Computed values

When cubic NbBe₂ in Fd3̄m is calculated with r²SCAN, the D_calc is 5.29 g/cm³, the formation energy with respect to competing phases is 20 meV atom⁻¹ and the DOS at EF is 0.46 per eV per atom. Measurements on NbBe2 (Fd-3m) find a density of 5.279 g/cm³ (X-ray density).
We ran r²SCAN+rVV10 on tetragonal CsCo₂S₂ in I4/mmm (remark: the magnetic order is undecided) and found that its highest magnetic moment on any atom is 2.21 μ_B, its saturation magnetization is 0.00 T, its magnitude of the spin polarization at the Fermi level is 0.0 % and its E(lowest non-FM order) − E(FM) is -1 meV per magnetic atom.
When trigonal Cs₂Fe₅O₉ in P3̄m1 is calculated with r²SCAN+rVV10, the highest magnetic moment on any atom is 3.62 μ_B, the saturation magnetization is 0.00 T, the magnitude of the spin polarization at the Fermi level is 0.0 % and the E(lowest non-FM order) − E(FM) is -310 meV per magnetic atom.
We ran GGA-PBE on rhombohedral Li₂MgMnF₆ in R3 and found that its average volume per atom is 11.0 Å³/atom.
We ran r²SCANh on triclinic Cr₂SeS₂ in P1̄ and found that its Eg (r2SCANh) is 1.02 eV and its offset of the lowest direct bandgap above the fundamental bandgap with the r2SCANh hybrid functional is 0.00 eV.
When orthorhombic AcCoO₃ in Imma is calculated with r²SCAN+U, the net magnetic moment μ is 0.40 Bohr magnetons per atom.
When orthorhombic ZrFeP in Pnma is calculated with r²SCAN, the spontaneous volume magnetostriction ωs relative to the non-magnetic state is 5.43 % and the magnetic deformation proxy is 3.13 %.
When VGa in I41/amd is calculated with r²SCAN, the D_calc is 7.23 g/cm³, the formation energy with respect to competing phases is 99 meV atom⁻¹, the atomisation energy per atom is 3.96 eV per atom and the DOS at EF is 0.66 per eV per atom.
We ran GGA-PBE on hexagonal LaAuSn in P6₃mc and found that its net magnetic moment μ is 0.00 Bohr magnetons per atom.
When TlInS2 in I-4m2 (start: r²SCAN) is calculated with G₀W₀@r²SCAN, the lowest direct QP gap from one-shot GW starting from r2SCAN is 2.75 eV and the Eg,dir − Eg (G0W0 on r2SCAN) is 0.32 eV. Experimentally, TlInS2 (monoclinic layered, C2/c) has a smallest direct gap of 2.28 eV (300 K, optical measurements).
When rhombohedral Rh₄Pt₂Al₇ in R3̄m is calculated with r²SCAN, the E_form is -1.04 eV per atom.
When rhombohedral RbBF₄ in R3m (start: r²SCAN) is calculated with GW (G₀W₀@r²SCAN), the computed band-gap energy is 13.27 eV.
We ran r²SCAN+U on Li11Mn2Rh7O20 in P-1 and found that its ferromagnetic stabilization energy at fixed geometry is -1.0 meV per magnetic atom, its shift in FM stabilisation energy relative to antiparallel order for each 1% of volume expansion is -0.12 meV per magnetic atom, its relative volume excess of the ferromagnetic state over the antiparallel spin state is -0.01 % and its local moment size ratio mFM/m_AFM is 1.00.
When hexagonal ScTi₄S₅ in P6̄m2 is calculated with r²SCAN, the D_calc is 4.26 g/cm³, the formation energy with respect to competing phases is 51 meV atom⁻¹, the atomisation energy per atom is 5.45 eV per atom and the DOS at EF is 0.25 per eV per atom.
We ran HSE on CsCuZn2Te3 in P42/mmc and found that its computed band-gap energy is 1.21 eV.
We ran r²SCAN on orthorhombic CuIrS₃ in Pmma and found that its D_calc is 6.90 g/cm³, its formation energy with respect to competing phases is 91 meV atom⁻¹ and its atomisation energy per atom is 4.35 eV per atom.
When tetragonal Li₂MgSiO₄ in I4̄ is calculated with GGA-PBEsol, the D_calc is 2.62 g/cm³.
We ran r²SCAN+U on tetragonal CsVF₄ in P4/mmm and found that its average volume per atom is 17.0 Å³/atom.
When tetragonal Co₃Ni in I4/mmm is calculated with r²SCAN, the net magnetic moment μ is 1.56 Bohr magnetons per atom.
We ran r²SCAN on tetragonal GeWO₄ in I4₁/a and found that its D_calc is 9.08 g/cm³, its formation energy with respect to competing phases is 354 meV atom⁻¹ and its atomisation energy per atom is 5.52 eV per atom.
We ran r²SCAN on HgTaS2 in P63/mmc and found that its E_form is -0.89 eV per atom.
When orthorhombic Lu₂Ni₃Si₅ in Ibam is calculated with r²SCAN, the net magnetic moment μ is 0.00 Bohr magnetons per atom.
When tetragonal SrAuGa₂Si in I4mm is calculated with r²SCAN, the average volume per atom is 20.5 Å³/atom.
We ran r²SCAN on monoclinic Li₂Pb₂CuB₄O₁₀ in C2/c (remark: the magnetic order is undecided) and found that its highest magnetic moment on any atom is 0.68 μ_B, its saturation magnetization is 0.00 T and its E(lowest non-FM order) − E(FM) is 0.0 meV per magnetic atom.
We ran HSE on orthorhombic MgSO₄ in Pmn2₁ and found that its computed lowest direct bandgap is 7.98 eV, its D_calc is 3.08 g/cm³ and its formation energy with respect to competing phases is 32 meV atom⁻¹. Experimentally, MgSO4 (orthorhombic) has a density of 2.93 g/cm³ (observed density).
We ran r²SCAN on rhombohedral TiCu₄Be in R3m and found that its net magnetic moment μ is 0.00 Bohr magnetons per atom.
When tetragonal TiFeCo₄Si₂ in P4/mmm is calculated with r²SCAN, the average volume per atom is 11.3 Å³/atom.
When monoclinic NbI₂Cl in C2/m is calculated with r²SCAN+rVV10, the E_form is -0.92 eV per atom.
When orthorhombic K₃BaFeO₃ in Cmcm is calculated with r²SCAN, the average volume per atom is 22.0 Å³/atom.
We ran r²SCAN+rVV10 on orthorhombic K₃BeH₅ in Pnma and found that its E_form is -0.36 eV per atom.
When Ba3MnFe2O9 in P63mc is calculated with r²SCAN, the net magnetic moment μ is 0.33 Bohr magnetons per atom.
We ran r²SCAN on Sr4CaPtIn2 in Fmmm and found that its average volume per atom is 35.3 Å³/atom.